rhombohedral MgCdSn2O6 (R3)
functional: r2SCAN+rVV10
calculated band gap: 2.36 eV

Cd2Al4Se7S (R3m)
functional: HSE06@PBE
calculated band gap: 2.53 eV

trigonal SrGaSiH (P3m1), (11-20) surface plane, d_slab = 8.4 Å
functional: HSE06@PBE
calculated band gap: 1.07 eV

monoclinic NiCu (C2/m), (100) surface plane, d_slab = 6.2 Å
functional: GGA-PBEsol
calculated band gap: 0.00 eV

rhombohedral BN, two-dimensional (2D) nanosheet, 2-layer
functional: HSE
calculated band gap: 5.71 eV
experimental value: BN (R3m): optical gap 6.15 eV (film, 1 layer, 4 K, deep-UV reflectance contrast)

wurtzite BeO, (10-10) surface plane, d_slab = 9.3 Å
functional: PBE0@PBE
calculated band gap: 8.03 eV
experimental value: bulk BeO (wurtzite, P63mc): band gap 10.6 eV

In2S3 (R-3m)
functional: HSE
calculated band gap: 1.47 eV
experimental value: In2S3 (beta, tetragonal, I41/amd): band gap 2.0 eV (single crystal, optical absorption)

PdIn2, slab cut parallel to the (010) plane, t_film ≈ 7 Å, surface ∥ parent {100}_tet, Au replacing the outermost In
functional: LDA
calculated band gap: 0.00 eV

α-quartz SiO2 (P3221), (0001) surface, 7.4 Å film
functional: HSE06@PBE
calculated band gap: 5.41 eV
experimental value: bulk SiO2 (quartz, P3121): band gap 9.0 eV (approximate)

demicheleite-(I) (BiSI) (Pnma)
functional: HSE06@PBE
calculated band gap: 2.62 eV
experimental value: band gap 1.63 eV (band-edge photoluminescence peak at room temperature)

trigonal Pb2STe (P3m1), (11-20) surface plane, d_slab = 6.5 Å
functional: GLLB-SC
calculated band gap: 1.27 eV

monoclinic GeSiO4 (P21), (001) surface plane, d_slab = 21.1 Å
functional: PBE0@PBE
calculated band gap: 5.60 eV